1. Hf2SnS2Se4 (P3m1): rVV10 computed largest energy gap near the Fermi level 0.354 eV, computed energy of the lowest unoccupied state relative to the highest occupied state 0.354 eV
2. tetragonal silver mercury iodide (Ag$_{2}$HgI$_{4}$) (P$\bar{4}$2m): DFT (PBEsol) computed largest energy gap near the Fermi level 0.992 eV, computed energy of the lowest unoccupied state relative to the highest occupied state 0.992 eV; vs experiment: Ag2HgI4 (I-4): band gap = 2.45 eV (nanostructure, diffuse reflectance)
3. trigonal Cd$_{3}$BeMg$_{2}$Te$_{6}$ (P3m1), Sb-on-Te substitution (site 3 of 6), 16.7% Sb: WC (remark: doubtful) computed largest energy gap near the Fermi level 0.291 eV
4. rhombohedral InNa$_{3}$Cl$_{6}$ (R$\bar{3}$), Se-on-Cl substitution, 1 in 18: AM05 computed largest energy gap near the Fermi level 2.035 eV, computed energy of the lowest unoccupied state relative to the highest occupied state 0.302 eV
5. tetragonal TlCd$_{2}$AgS$_{4}$ (I$\bar{4}$2m): WC computed largest energy gap near the Fermi level 0.569 eV, computed energy of the lowest unoccupied state relative to the highest occupied state 0.108 eV
6. tetragonal copper mercury iodide (Cu$_{2}$HgI$_{4}$) (P$\bar{4}$2m), neutral H interstitial defect, 28-atom cell: DFT (r2SCAN) computed largest energy gap near the Fermi level 0.393 eV, computed energy of the lowest unoccupied state relative to the highest occupied state 0.393 eV; vs experiment: Cu2HgI4 (I-42m): band gap = 1.96 eV (film, optical measurement)
7. orthorhombic InNa$_{5}$O$_{4}$ (Pmmn), S-on-O substitution (site 1 of 2), 1 in 16: hybrid DFT (HSE06) computed largest energy gap near the Fermi level 3.110 eV, computed energy of the lowest unoccupied state relative to the highest occupied state 3.110 eV
8. monoclinic V$_{2}$CaO$_{5}$ (P2$_{1}$/m): DFT (PBEsol) (remark: doubtful: it relaxed to a cell whose proportions differ from the given one's by over 8%) computed largest energy gap near the Fermi level 2.466 eV, computed energy of the lowest unoccupied state relative to the highest occupied state 0.437 eV
9. tetragonal gallium sesquisulfide (Ga$_{2}$S$_{3}$) (I4$_{1}$md): DD-r2SCANH computed largest energy gap near the Fermi level 4.490 eV, computed energy of the lowest unoccupied state relative to the highest occupied state 4.490 eV; vs experiment: Ga2S3 (α): optical gap = 3.42 eV (77 K)
10. monoclinic CuSe$_{2}$Br (P2$_{1}$/c): DFT-LDA computed largest energy gap near the Fermi level 0.680 eV, computed energy of the lowest unoccupied state relative to the highest occupied state 0.680 eV
11. monoclinic RbH$_{3}$O$_{2}$ (Cc), P-on-O substitution (3-fold site), 1 in 12: HSEsol computed largest energy gap near the Fermi level 2.316 eV, computed energy of the lowest unoccupied state relative to the highest occupied state 1.535 eV, total magnetization of the cell 1 μB, largest local magnetic moment (spin contribution) 0.360 μB
12. orthorhombic Si$_{2}$CN$_{4}$ (Aea2), Ir-on-Si substitution, 25% Ir: MS-B86bl computed largest energy gap near the Fermi level 2.092 eV, computed energy of the lowest unoccupied state relative to the highest occupied state 0.178 eV